Calculations on SnPbZrTiO$_{6}$ in Pmm2 with PBEsol yield a harmonic mean of the directional hole effective masses of 0.480 mₑ and a max. Γ phonon freq. (computed cell) of 760.8 cm-1.

Calculations on SnCO$_{4}$ in I$\bar{4}$ with r2SCAN yield a calculated minimum vertical band gap of 3.691 eV.

Calculations on a (001)-oriented surface of ordered Mg$_{0.8}$Zn$_{0.2}$O in Immm (film thickness 22.1 Å) with LDA yield a specific surface energy of 2.5 J/m2.

With PBE0, we obtain for niobium on the tungsten site in ordered W$_{0.5}$Mo$_{0.5}$Se$_{1.5}$Te$_{0.5}$ in P3m1 (substitution level 1/4) a calculated largest energy gap near the Fermi level of 0.507 eV and a calculated ε(lowest unoccupied) − ε(highest occupied) of 0.000 eV.

With PBE, we obtain for R8 Ge a DOS near E$_{F}$ (about ±0.2 eV) of 0.116 states/eV per atom.

Calculations on In$_{3}$BN$_{4}$ in P$\bar{4}$3m with PBE (remark: doubtful) yield a DOS near E$_{F}$ (about ±0.4 eV) of 0.023 states/eV per atom.

Calculations on a neutral oxygen vacancy defect (site 3 of 4) in ordered Zr$_{0.5}$Ti$_{0.5}$O$_{2}$ in P2$_{1}$/m (supercell size: 24 atoms, reference: pure elements) with MACE-MPA-0 (machine-learned potential) yield a formation energy E$_{f}$ of 5.4 eV.

With PBE, we obtain for Mg$_{2}$Pb in Fm$\bar{3}$m a V/N of 28 Å³ per atom. Experiment gives it a volume of 26.38 Å³/atom (293 K, diffraction).

With PBE+D3(BJ), we obtain for a two-dimensional structure of ScSbTe$_{3}$ in P2/m (2 layers thick) (remark: doubtful) a harmonic mean of the directional hole effective masses of 0.408 mₑ.

With PET-MAD-S 1.6 (machine-learned potential), we obtain for a (010)-oriented surface of YTlBr$_{4}$ in Cmmm (film thickness 15.7 Å) a specific surface energy of 0.0 J/m2.

With HSE06@PBE, we obtain for a two-dimensional structure of LuTlAsCl in R3m (2 layers thick) a calculated minimum vertical band gap of 2.560 eV.

With SevenNet-0 (machine-learned potential), we obtain for a neutral native oxygen interstitial in ordered Hf$_{0.5}$Zr$_{0.5}$O$_{2}$ in I4$_{1}$/a (supercell size: 24 atoms, reference: pure elements) a formation energy E$_{f}$ of 1.9 eV.

Calculations on oxygen on the fluorine site (1-fold site) in SnF$_{4}$ in I4/mmm (5% O doping, +0.8% biaxial strain in the (001) plane) with LDA yield a net spin magnetic moment per cell of 1 Bohr magnetons.

With PBE, we obtain for Mn3Fe2RuAs3 in Amm2 an enthalpy of formation of -0.2 eV per atom.

Calculations on aluminum on the zinc site in sphalerite ZnSe (substitution level 1/16) with PBEsol yield a cell length a of 5.672 Å, a ⟨d⟩ from the doped site to its 4 NNs of 2.435 Å and a change in average atomic volume of 1.883 %.

Calculations on gallium on the zinc site (site 2 of 2) in ordered Cd$_{0.25}$Zn$_{0.75}$S$_{0.5}$Te$_{0.5}$ in Cmm2 (8.33% Ga-doped, -2% (010) epitaxial strain ({100} in tetragonal indexing)) with PBEsol (remark: doubtful) yield a ⟨d⟩ from the doped site to its 4 NNs of 2.553 Å.

Calculations on a slab model of the (0001) surface of ordered Mg$_{0.75}$Cd$_{0.25}$ (slab thickness of about 10 Å) with PBE yield a work function of 3.9 eV.

Calculations on a neutral aluminum vacancy defect (site 3 of 5) in ordered W$_{0.5}$Mo$_{0.5}$Al$_{5}$ in P312 (supercell size: 36 atoms, reference: pure elements) with PBEsol (remark: doubtful: it includes the strain energy of another functional's geometry) yield a formation energy E$_{f}$ of 2.2 eV.

With PBE, we obtain for a (100)-oriented surface of ordered In$_{0.6}$Ga$_{0.4}$As$_{0.8}$Sb$_{0.2}$ in Imm2 (film thickness 6.4 Å) a specific surface energy of 0.5 J/m2.

With PBE, we obtain for alpha-BiFeO$_{3}$ a calculated largest energy gap near the Fermi level of 1.055 eV and a calculated ε(lowest unoccupied) − ε(highest occupied) of 1.055 eV.

With PBE, we obtain for RhCo$_{2}$ in Immm (remark: without LO-TO splitting) a maximum zone-center phonon frequency (no LO-TO splitting) of 224 cm-1.

Calculations on ordered Hf$_{2.5}$Ti$_{0.5}$CrN$_{4}$ in I4/mmm with PBEsol yield an enthalpy of formation of -1.6 eV per atom.

Calculations on antiperovskite Ca3SnO in Pm-3m with PBE (remark: doubtful) yield a longitudinal sound speed in the polycrystalline material of 5.586 km s⁻¹, a transverse elastic wave velocity in the polycrystal of 3.450 km s⁻¹ and a θ$_{D}$ from elastic constants of 400.1 K.

With SevenNet-l3i5 (machine-learned potential), we obtain for a (010)-oriented surface of TiSi in Cmmm (film thickness 12.3 Å) a specific surface energy of 1.2 J/m2.